Computed values

Task: estimate the PBE0 result for Al3In2BN6 in Cm, monoclinic.
Answer: computed minimum vertical band gap 3.577 eV

Q: What does HSE06@PBE give for PbLi8O6 in R-3, rhombohedral?
A: The computed minimum vertical band gap is 4.207 eV.

Task: estimate the HSE06@PBE result for Sn2CaBaO6 in P4/mmm, tetragonal (using the BaPbSn2O6 cell parameters).
Answer: computed minimum vertical band gap 2.973 eV

Q: What does revTPSS give for LaYAl2O6 in I-42m?
A: The computed minimum vertical band gap is 3.607 eV.

Q: What does PBE0@PBE give for SnAl4MgN6 in Cm, monoclinic?
A: The computed minimum vertical band gap is 4.380 eV.

Task: estimate the rSCAN result for ScInO3 in C2/m, monoclinic (using the InGaO3 cell parameters).
Answer: computed minimum vertical band gap 4.184 eV

Q: What does HSE06@PBE give for an atomically thin sheet of GeSe (ε_biax = +3% in plane)?
A: The computed minimum vertical band gap is 1.518 eV.

Task: estimate the DFT (LDA) result for AlBN2 in Pmc21, orthorhombic (+3% [100] uniaxial strain).
Answer: computed minimum vertical band gap 4.369 eV

Q: What does DFT (r2SCAN) give for MgPbSe2 in R-3m, rhombohedral (at 1 GPa)?
A: The computed minimum vertical band gap is 1.426 eV.

Q: What does DFT (PBE) give for AlScIn2N4 in I-42m, tetragonal?
A: The computed minimum vertical band gap is 1.603 eV.

Q: What does RPBE give for AlSb in F-43m?
A: The computed minimum vertical band gap is 1.367 eV.
When it is measured, the smallest direct gap is 2.3 eV (zincblende, 0 K, at zone centre).

Task: estimate the HSE06@PBE result for GaAl2AsSb2 in Imm2.
Answer: computed minimum vertical band gap 1.243 eV

Q: What does PBE+D3(BJ) give for B4N3P in P-6m2?
A: The computed minimum vertical band gap is 0.273 eV.

Task: estimate the mBJ result for Cu7InO4 in C2/m, monoclinic (+3.6% (001) biaxial strain).
Answer: computed minimum vertical band gap 0.923 eV

Task: estimate the HSE06+D3(BJ) result for an atomically thin sheet of AgP2BiS6 (using the AgP2BiSe6 cell parameters) (remark: doubtful: a control may not isolate what it is meant to, or may not be quite as described).
Answer: computed minimum vertical band gap 3.137 eV

Q: What does HSE06+D3(BJ) give for HgCdSeTe in R3m, rhombohedral (at 1 GPa)?
A: The computed minimum vertical band gap is 0.347 eV.

Q: What does hybrid DFT (HSE06) give for cubic TiBaO3 in Pm-3m, cubic (+1% [001] uniaxial strain)?
A: The computed minimum vertical band gap is 3.266 eV.
In experiments on unstrained TiBaO3 (Pm-3m), the band gap is 3.41 eV (thermal gap from high-temperature equilibrium conductivity (above 600 C), conductivity minimum vs PO2).

Task: estimate the HSEsol result for α-cristobalite SiO2 in P41212, tetragonal.
Answer: computed minimum vertical band gap 7.362 eV
As measured, SiO2 (P42/mnm) has an optical gap of 8.75 eV (single crystal, 290 K, optical absorption threshold).

Q: What does r²SCAN0 give for ordered Cd0.5Zn0.5Te in P3m1, trigonal (-0.5% (0001) biaxial strain)?
A: The computed minimum vertical band gap is 2.494 eV.

Q: What does GW (G0W0@PBEsol) give for InAlN2 in R3m (at 6 GPa)?
A: The computed minimum vertical band gap is 1.942 eV.
Experimentally, Al0.5In0.5N (alloy, wurtzite, P63mc) has an optical gap of 2.56 eV (film, sputtered on sapphire, degenerate n-type 10^20-10^21 cm-3, Burstein-Moss shifted).

Task: estimate the HSE06@PBE result for ordered GaP0.75As0.25 in Cm, monoclinic (-3% [010] uniaxial strain).
Answer: computed minimum vertical band gap 1.887 eV

Q: What does HSE03 give for an atomically thin sheet of ordered W0.5Mo0.5S2 (uniaxial strain εyy = +1%, y in-plane and ⊥ shortest lattice vector)?
A: The computed minimum vertical band gap is 2.144 eV.

Task: estimate the B3LYP result for Al3ScN4 in P-43m.
Answer: computed minimum vertical band gap 5.454 eV

Task: estimate the HSE06@PBE result for cubic perovskite PbSnO3 in Pm-3m.
Answer: computed minimum vertical band gap 4.143 eV
Experiment gives PbSnO3 (Fd-3m) a band gap of 2.8 eV (powder, UV-vis diffuse reflectance).

Q: What does PBE0 give for ordered Sn0.25Si0.75 in P-4m2, tetragonal (+3% (001) biaxial strain)?
A: The computed minimum vertical band gap is 1.687 eV.

Q: What does PBE+D3(BJ) give for AlBNP in P-6m2 (+4.5% shear strain between [1-100] and [11-20])?
A: The computed minimum vertical band gap is 0.914 eV.

Task: estimate the DFT (r2SCAN) result for ScSi2NbO8 in I-4m2, tetragonal (-3.6% biaxial strain parallel to (110), zero out-of-plane strain).
Answer: computed minimum vertical band gap 3.851 eV

Q: What does DFT (LDA) give for Li2GeMoO6 in R-3, rhombohedral?
A: The computed minimum vertical band gap is 2.651 eV.

Task: estimate the PBE+D3(BJ) result for In4Te2SeS in P3m1, trigonal (-4.5% (0001) biaxial strain).
Answer: computed minimum vertical band gap 0.335 eV

Q: What does GLLB-SC give for Cd4P6ICl in C2, monoclinic (+0.8% (010) biaxial strain)?
A: The computed minimum vertical band gap is 2.399 eV.

Task: estimate the DFT (PBEsol) result for VTl3Se4 in I-43m, cubic (-4.5% biaxial strain parallel to (001), zero out-of-plane strain).
Answer: computed minimum vertical band gap 1.234 eV

Q: What does DFT (LDA) give for CdCa5O6 in Cm, monoclinic (ε = +1.5% along [100], all other strain components zero)?
A: The computed minimum vertical band gap is 2.323 eV.